DFT results

Q: What does DFT (PBEsol) give for CrCoSi in P63/mmc?
A: The DOS within ~0.4 eV of EF is 1.115 states/eV per atom, the degree of spin polarisation around EF is 23.76 % and the largest on-site spin moment is 1.336 μB.

Task: estimate the AM05 result for Co2NiCuAl4 in Pmm2.
Answer: DOS within ~0.4 eV of EF 0.434 states/eV per atom

Q: What does r2SCAN+rVV10 give for orthorhombic SrCuO2?
A: The DOS within ~0.4 eV of EF is 0.176 states/eV per atom.

Q: What does WC give for La2CoNi in P-3m1 (1/1 superlattice)?
A: The DOS within ~0.4 eV of EF is 0.801 states/eV per atom.

Q: What does DFT (PBEsol) give for Ba2Sr3Pd in Immm?
A: The DOS within ~0.4 eV of EF is 1.042 states/eV per atom.

Task: estimate the PBEsol+SOC result for Zr4CoRh in P4/mmm (1/1 superlattice).
Answer: DOS within ~0.4 eV of EF 1.018 states/eV per atom, largest on-site spin moment 0.728 μB and largest orbital moment magnitude on any atom 0.041 μB

Task: estimate the DFT (PBEsol) result for LaCoSi3 in I4mm.
Answer: DOS within ~0.4 eV of EF 0.367 states/eV per atom

Q: What does WC give for Ge2AsP in Amm2 (1 + 1 superlattice)?
A: The DOS within ~0.4 eV of EF is 0.264 states/eV per atom.

Task: estimate the DFT (PBEsol) result for W2B in I4/mcm.
Answer: DOS within ~0.4 eV of EF 0.542 states/eV per atom

In experiments on USbTe (P4/nmm), the ordered moment is 1.93 μB (tetragonal P4/nmm, single crystal, for U, magnetization).
Task: estimate the hybrid DFT (HSE06) result for USbTe in P4/nmm.
Answer: DOS within ~0.4 eV of EF 0.483 states/eV per atom, degree of spin polarisation around EF 67.54 % and largest on-site spin moment 2.624 μB

Q: What does hybrid DFT (HSE06) give for RuB in P-6m2?
A: The DOS within ~0.4 eV of EF is 0.205 states/eV per atom.

Task: estimate the DFT (PBEsol) result for Ca6Mg2CN in P4/mmm (1/1 superlattice).
Answer: DOS within ~0.4 eV of EF 0.863 states/eV per atom, Voigt–Reuss–Hill shear modulus 25.36 GPa, Hill Young's modulus EH 63.33 GPa, isotropic Poisson ratio (VRH) 0.248, isotropic aggregate VP 6.071 km s⁻¹ and transverse wave speed cT in a polycrystalline solid 3.512 km s⁻¹

Q: What does DFT (LDA) give for TaAu3Zn2 in P4/mmm?
A: The DOS within ~0.4 eV of EF is 0.388 states/eV per atom.

Task: estimate the DFT (r2SCAN) result for Ca2Co2SnSi in P21/m (2 + 2 superlattice).
Answer: DOS within ~0.4 eV of EF 0.662 states/eV per atom

Task: estimate the DFT (PBEsol) result for LaYCo2Bi4 in P4/nmm (2/2 superlattice).
Answer: DOS within ~0.4 eV of EF 0.651 states/eV per atom, degree of spin polarisation around EF -12.29 % and largest on-site spin moment 0.894 μB

Task: estimate the rMS-RPBEl result for Sr2CaIn2Sb4 in C2/m.
Answer: DOS within ~0.4 eV of EF 0.189 states/eV per atom